Calculated properties

| Crystal | Space group | Case | measured | Theory | Mean atomic volume [A^3/atom] |
|---|---|---|---|---|---|
| InTl4Br3I2 | No. 12 | - | - | HSE06 | 41.2 |
| β-tungsten monoboride | No. 63 | -2.4% strain applied along the [010] axis | unstrained WB (I41/amd): volume = 10.27 Å³/atom (diffraction) | r2SCAN-L | 10.4 |
| Ca8N2Sb2TeSe | No. 38 | - | - | MACE-MPA-0 (machine-learned potential) | 25.6 |
| NaAgPtH6 | P312 | - | - | r2SCAN+rVV10 | 11.0 |
| AgNa2AsTe4 | No. 82 | - | - | MACE-MPA-0 (machine-learned potential) | 32.6 |
| CoZr2 | No. 139 | - | CoZr2 (I4/mcm): volume = 18.62 Å³/atom (diffraction) | LAK | 20.0 |
| InCuPt2 | No. 123 | - | - | PBEsol | 15.2 |
| D019 Ir3Mo | - | - | volume = 14.29 Å³/atom (diffraction) | HSE12s | 14.0 |
| hafnium indium carbide (Hf2InC) | No. 160 | - | - | r2SCAN | 17.6 |
| CuLi4AsBrCl | No. 44 | - | - | rev-vdW-DF2 | 22.1 |
| Zn4S3Se | P-4m2 | at 16 GPa | - | r2SCAN | 17.4 |
| Cu3Au-type Ni3Pt | - | - | - | rSCAN | 11.9 |
| BiLi2CsBr6 | No. 148 | - | - | PBEsol | 35.8 |
| InScK2O4 | No. 10 | - | - | r2SCAN | 14.1 |
| Pd2Si3 | No. 194 | -1.2% strain applied along the [0001] axis | - | r2SCAN | 15.7 |
| AuAgBeGeS4 | No. 82 | - | - | SG4 | 19.0 |
| C40 chromium disilicide | - | - | volume = 12.02 Å³/atom (diffraction) | PBEsol | 11.6 |
| ZnCdSeTe | No. 160 | +1.6% (10-10) biaxial strain | - | PET-OMAD-S (machine-learned potential) | 28.5 |
| PtCd5 | P-6m2 | - | - | LDA | 18.1 |
| Cd2TaTi | No. 123 | - | - | r2SCAN | 18.6 |
| W4S6TeSe | Cm | - | - | rVV10 | 20.1 |
| double perovskite Ba2ScTaO6 | Fm-3m | - | - | PET-OMat-S (machine-learned potential) | 14.4 |
| GaKF3 | No. 2 | - | - | vdW-DF2 | 18.2 |
| zinc-blende gallium phosphide | - | - | volume = 20.24 Å³/atom (diffraction) | PBEsol+D3 | 20.1 |